At the DFT-LDA level, orthorhombic MoZrS4 in Cmmm, #65 (pressure: 3 GPa) shows a N(E) within ~0.2 eV of E_F of 0.735 states/eV per atom.

At the DFT-LDA level, tetragonal CuSe (copper(II) selenide) in P4/nmm, #129 (+0.8% (001) biaxial strain) shows a N(E) within ~0.2 eV of E_F of 0.659 states/eV per atom, an E(ε) − E(0) of 0.610 meV atom⁻¹ and a direction-averaged in-plane stress σ_ip (positive for tension) of 0.769 GPa.

According to DFT-LDA, a nanosheet of NbSSe has a N(E) within ~0.2 eV of E_F of 0.782 states/eV per atom.

At the PW91 level, a sheet of NbS2 shows a N(E) within ~0.2 eV of E_F of 0.628 states/eV per atom.

At the GGA-PBEsol level, ZrOSe in I-4m2 (on the lattice of ZrOS) shows a N(E) within ~0.2 eV of E_F of 0.081 states/eV per atom.

According to vdW-DF-C09, AgCuIn4 in I422 has a N(E) within ~0.2 eV of E_F of 0.390 states/eV per atom, an arithmetic mean of the Voigt and Reuss shear moduli of 25.27 GPa, an E_VRH of 67.61 GPa, a single-crystal elastic constant C11 of 109.7 GPa, a single-crystal elastic constant C12 of 49.86 GPa and a single-crystal elastic constant C13 of 46.20 GPa.

According to vdW-DF-cx, rhombohedral HfNbCSi in R3m, #160 has a N(E) within ~0.2 eV of E_F of 0.724 states/eV per atom and a mean carrier speed at the Fermi energy of 3.286 10⁵ m/s.

According to DFT-LDA, hexagonal Ta2Nb3N5 in P-6m2, #187 has a N(E) within ~0.2 eV of E_F of 0.086 states/eV per atom.

According to optB86b-vdW, Ir2PtPdSi4 in Pm (+0.8% biaxial strain in the (001) plane) has a N(E) within ~0.2 eV of E_F of 0.170 states/eV per atom.

According to GGA-PBEsol, monoclinic Fe3CoPdNi in Cm, #8 (under uniaxial strain of +2.4% in the [001] direction) has a N(E) within ~0.2 eV of E_F of 0.869 states/eV per atom, a spin polarisation near the Fermi level of -57.36 %, a maximum site-projected spin moment of 2.691 μB, an E(ε) − E(0) of 4.144 meV atom⁻¹ and an axial stress under uniaxial loading (tensile positive) of 4.377 GPa.

According to RPBE, monoclinic Ni4GeSi3 in Pm, #6 has a N(E) within ~0.2 eV of E_F of 0.299 states/eV per atom.

At the WC level, monoclinic FeCoNi in P2/m, #10 (under uniaxial strain of -1.6% in the [001] direction) shows a N(E) within ~0.2 eV of E_F of 0.828 states/eV per atom, a spin polarisation near the Fermi level of -59.36 % and a maximum site-projected spin moment of 2.634 μB.

According to GGA-PBE, cubic Mn3Ga in Fm-3m, #225 (remark: not the ground state) has a N(E) within ~0.2 eV of E_F of 1.219 states/eV per atom, a mean carrier speed at the Fermi energy of 1.496 10⁵ m/s, a spin polarisation near the Fermi level of 7.84 % and a maximum site-projected spin moment of 1.175 μB. As measured, Mn3Ga (I4/mmm) has an ordered moment of 3 μB (powder, for Mn, neutron diffraction).

At the GGA-PBEsol level, orthorhombic PdNiAg2 in Pmmm, #47 (remark: doubtful) shows a N(E) within ~0.2 eV of E_F of 0.965 states/eV per atom and a spin polarisation near the Fermi level of -56.19 %.

At the GGA-PBEsol level, CaCuO2 in P4/mmm shows a N(E) within ~0.2 eV of E_F of 0.175 states/eV per atom and a mean carrier speed at the Fermi energy of 6.714 10⁵ m/s.

At the GGA-PBE level, orthorhombic FePdB2 in Amm2, #38 shows a N(E) within ~0.2 eV of E_F of 0.391 states/eV per atom, a mean carrier speed at the Fermi energy of 3.667 10⁵ m/s, a spin polarisation near the Fermi level of -15.69 % and a maximum site-projected spin moment of 1.536 μB.

According to GGA-PBE, a nanosheet of TiVS4 has a N(E) within ~0.2 eV of E_F of 0.511 states/eV per atom, a spin polarisation near the Fermi level of 51.98 % and a maximum site-projected spin moment of 0.851 μB.

At the GGA-PBEsol level, monoclinic ZrTiGeSi3 in C2, #5 shows a N(E) within ~0.2 eV of E_F of 0.358 states/eV per atom.

According to PW91, MgPbF6 in P4/mmm (at 4.5 GPa) has a N(E) within ~0.2 eV of E_F of 0.302 states/eV per atom.

At the r²SCAN level, ZnAl2 in P-3m1 (-3% biaxial strain in the (0001) plane, other dimensions held) shows a N(E) within ~0.2 eV of E_F of 0.328 states/eV per atom, a mean carrier speed at the Fermi energy of 13.02 10⁵ m/s, an E(ε) − E(0) of 24.25 meV atom⁻¹ and a direction-averaged in-plane stress σ_ip (positive for tension) of -8.546 GPa.

According to DFT-LDA, orthorhombic Ti3MoN4 in Cmmm, #65 has a N(E) within ~0.2 eV of E_F of 0.431 states/eV per atom.

According to LAK, trigonal TiMo3CN3 in P3m1, #156 (-1.6% (0001) biaxial strain) has a N(E) within ~0.2 eV of E_F of 0.286 states/eV per atom.

At the PW91 level, tetragonal Sn2CdZnO4 in P4/mmm, #123 shows a N(E) within ~0.2 eV of E_F of 0.170 states/eV per atom.

According to GGA-PBE, tetragonal MoGeSi in P4/mmm, #123 (+0.75% (001) biaxial strain) has a N(E) within ~0.2 eV of E_F of 0.153 states/eV per atom, an E(ε) − E(0) of 1.917 meV atom⁻¹ and a direction-averaged in-plane stress σ_ip (positive for tension) of 2.995 GPa.

At the rSCAN level, rhombohedral B2AsN in R3m, #160 shows a N(E) within ~0.2 eV of E_F of 0.037 states/eV per atom.

At the PW91 level, NiAl in R-3m shows a N(E) within ~0.2 eV of E_F of 0.714 states/eV per atom and a mean carrier speed at the Fermi energy of 4.098 10⁵ m/s.

According to GGA-PBEsol, cubic HgTe (mercury telluride) in Fm-3m, #225 (at the lattice parameters of SrTe) has a N(E) within ~0.2 eV of E_F of 0.855 states/eV per atom, a mean carrier speed at the Fermi energy of 5.644 10⁵ m/s, a single-crystal elastic constant C11 of -2.46 GPa, a single-crystal elastic constant C12 of 9.67 GPa and a single-crystal elastic constant C44 of 11.39 GPa.

According to GGA-PBEsol, monoclinic ZrPtGeSi in Pm, #6 has a N(E) within ~0.2 eV of E_F of 0.505 states/eV per atom.

According to optB88-vdW, ZrN in P63/mmc (+3% biaxial strain in the (0001) plane, other dimensions held) has a N(E) within ~0.2 eV of E_F of 0.260 states/eV per atom.

At the GGA-PBE level, orthorhombic TaNi3Cu3Ga in Pmmm, #47 (under uniaxial strain of -1.6% in the [100] direction) shows a N(E) within ~0.2 eV of E_F of 1.051 states/eV per atom, an E(ε) − E(0) of 0.699 meV atom⁻¹ and an axial stress under uniaxial loading (tensile positive) of -0.762 GPa.

According to DFT-LDA, B2 VRu in Pm-3m, #221 (-2% (001) biaxial strain) has a N(E) within ~0.2 eV of E_F of 1.552 states/eV per atom, a mean carrier speed at the Fermi energy of 3.169 10⁵ m/s and an E(ε) − E(0) of 9.135 meV atom⁻¹.

According to r²SCAN, MoP in P-6m2 (-3% biaxial strain in the (0001) plane) has a N(E) within ~0.2 eV of E_F of 0.321 states/eV per atom and a mean carrier speed at the Fermi energy of 7.292 10⁵ m/s.